DFT results

Task: estimate the OFR2 result for SnSb (Pmma) (3 + 3 superlattice) (remark: doubtful).
Answer: density of states within about 0.4 eV of the Fermi level 0.475 states/eV per atom

Task: estimate the RPA@r2SCAN result for L12 Pt3Ag (Pm-3m).
Answer: formation energy 0.03 eV/atom

Q: What does r2SCAN give for post-perovskite MgGeO3 (Cmcm)?
A: The density is 5.294 g/cm³, the mean distance to the nearest neighbour is 1.930 Å, the lattice constant a is 2.810 Å, the lattice constant b is 9.335 Å, the lattice constant c is 6.931 Å and the mean distance from Ge to its 6 nearest neighbours is 1.908 Å.
Experiment gives MgGeO3 (ilmenite, R-3) a density of 4.97 g/cm³.

Q: What does PBEsol give for SrPbH2O2ClBr (P3m1) (1:1 superlattice)?
A: The hole mass (harmonic mean over directions) is 1.811 m_e, the shear modulus (Hill average) is 13.79 GPa, the Young's modulus (Hill average) is 37.18 GPa, the elastic constant C11 is 62.76 GPa, the elastic constant C12 is 34.36 GPa and the elastic constant C13 is 26.47 GPa.

Task: estimate the OFR2 result for the Hf-Co-Ni compound Hf2CoNi (Amm2) (remark: doubtful: it includes the strain energy of another functional's geometry).
Answer: formation energy -0.47 eV/atom

Task: estimate the TPSS result for the Ti-Mn-Cr compound Ti4MnCr (Cmmm) (1:1 superlattice).
Answer: volume 14.5 Å³/atom

Task: estimate the OFR2 result for CsCl-type RhIn (Pm-3m).
Answer: volume 16.3 Å³/atom
When it is measured, the volume is 16.32 Å³/atom (diffraction).

Task: estimate the r2SCAN result for CsRbCu2SSe (Cm) (2:2 superlattice) (remark: doubtful).
Answer: hole mass (harmonic mean over directions) 0.595 m_e

Q: What does PET-OMat-S (machine-learned potential) give for the Mn-Pt-Ni compound MnPtNi6 (P4/mmm) (1:1 superlattice)?
A: The volume is 11.7 Å³/atom.

Task: estimate the HSE06 result for YLu (P-3m1) (2 + 2 superlattice).
Answer: formation energy 0.00 eV/atom

Q: What does PBEsol give for Mn2Rh2Co2AlGa (P-4m2) (1:1 superlattice)?
A: The bulk modulus is 213 GPa.

Q: What does rVV10 give for ordered Si0.5Ge0.5S2 (P-3m1) (1:1 superlattice)?
A: The hole mass (harmonic mean over directions) is 0.545 m_e, the shear modulus (Hill average) is 26.29 GPa, the Young's modulus (Hill average) is 65.57 GPa, the elastic constant C11 is 161.3 GPa, the elastic constant C12 is 43.03 GPa and the elastic constant C13 is 11.91 GPa.

Q: What does LDA give for a 2D slab of nickel tin telluride Ni2SnTe2 (parallel bilayer, Te-on-Te stacking)?
A: The density of states within about 0.2 eV of the Fermi level is 0.676 states/eV per atom and the binding energy of the two layers is 0.236 J/m².

Task: estimate the r2SCAN result for the Pu-Ga compound PuGa2 (P6/mmm).
Answer: formation energy -0.59 eV/atom
As measured, it has a formation enthalpy of -189.9 kJ/mol (solution calorimetry).

Q: What does PET-OMAD-S (machine-learned potential) give for Zr2Ta2Pt4SiGe3 (P1) (2 + 2 superlattice)?
A: The bulk modulus is 189 GPa.

Task: estimate the r2SCAN result for the Ni-Cu-Au compound Ni6CuAu (P2/m) (1:1 superlattice).
Answer: computed band gap 0.00 eV

Task: estimate the PBEsol+D3 result for Mg3ZnSe2S2 (Cmm2) (1 + 1 superlattice).
Answer: onset of strong absorption (10 per μm) 3.621 eV, reflectance at 589 nm 18.30 %, refractive index at 589 nm 2.495, extinction coefficient at 589 nm 0.000, refractive index at 193 nm 2.256 and extinction coefficient at 193 nm 1.670

Task: estimate the MACE-MPA-0 (machine-learned potential) result for the Ba-Au-Al-Ga compound BaAu2AlGa (P21/m) (2:2 superlattice).
Answer: shear modulus (Hill average) 23.72 GPa, Young's modulus (Hill average) 62.60 GPa, Poisson's ratio (Hill average) 0.320, longitudinal speed of sound in a polycrystal 3.173 km/s, transverse speed of sound in a polycrystal 1.634 km/s and elastic Debye temperature 190.3 K

Task: estimate the PET-OMAD-S+D3(BJ) (machine-learned potential) result for BaCaZn2Bi2H2 (Pm) (2:2 superlattice).
Answer: volume 20.7 Å³/atom

Task: estimate the PET-MAD-S 1.6 (machine-learned potential) result for Zr6Ge2N (P-31m).
Answer: formation energy -0.62 eV/atom

Q: What does r2SCAN give for PdPt2NiSiGe (P3m1) (2:2 superlattice)?
A: The density of states within about 0.4 eV of the Fermi level is 0.316 states/eV per atom.

Task: estimate the r2SCAN result for YAuO2 (P63/mmc).
Answer: volume 16.5 Å³/atom

Q: What does r2SCAN give for RbScSeS (Pm) (3 + 3 superlattice)?
A: The formation energy is -1.92 eV/atom.

Task: estimate the HSE06 result for iron pernitride (FeN2) (Pnnm).
Answer: formation energy 0.52 eV/atom

Q: What does PET-OMat-S (machine-learned potential) give for the Pt-Mn compound PtMn4 (I4/m) (remark: not the ground state)?
A: The formation energy is -0.13 eV/atom.

Task: estimate the PBEsol result for Cs2Al2BiAsH2 (P3m1) (1:1 superlattice).
Answer: volume 26.7 Å³/atom

Q: What does r2SCAN give for the Hf-Zr-Ru-Ir compound Hf3Zr3Ru4Ir2 (Pmma) (2:2 superlattice)?
A: The density is 12.79 g/cm³, the mean distance to the nearest neighbour is 2.770 Å, the lattice constant a is 4.615 Å, the lattice constant b is 9.615 Å, the lattice constant c is 9.349 Å and the mean distance from Hf to its 8 nearest neighbours is 2.795 Å.

Q: What does RPA@r2SCAN give for the magnesium zinc carbide MgZnC (P3m1) (3:3 superlattice) (remark: doubtful: it includes the strain energy of another functional's geometry)?
A: The formation energy is 0.31 eV/atom.

Q: What does PET-MAD-S 1.6 (machine-learned potential) give for dialuminum triselenide (Al2Se3) (Imm2)?
A: The volume is 25.3 Å³/atom.
Measurements on Al2Se3 (Cc) find a volume of 24.63 Å³/atom (diffraction).

Task: estimate the rMS-RPBEl result for RbZnP (P63/mmc).
Answer: hole mass (harmonic mean over directions) 0.195 m_e

Task: estimate the PBEsol result for the europium zinc germanide EuZnGe (P63/mmc).
Answer: net magnetic moment 2.33 μB/atom
Measurements on it find a saturation moment per atom of 2.333 μB (hexagonal ZrBeSi-type, single crystal, in a saturating field, 1.8 K, SQUID magnetometry).

Task: estimate the PBEsol+SOC result for the Ti-Nb-Co compound TiNbCo4 (F-43m) (1:1 superlattice).
Answer: net magnetic moment 0.23 μB/atom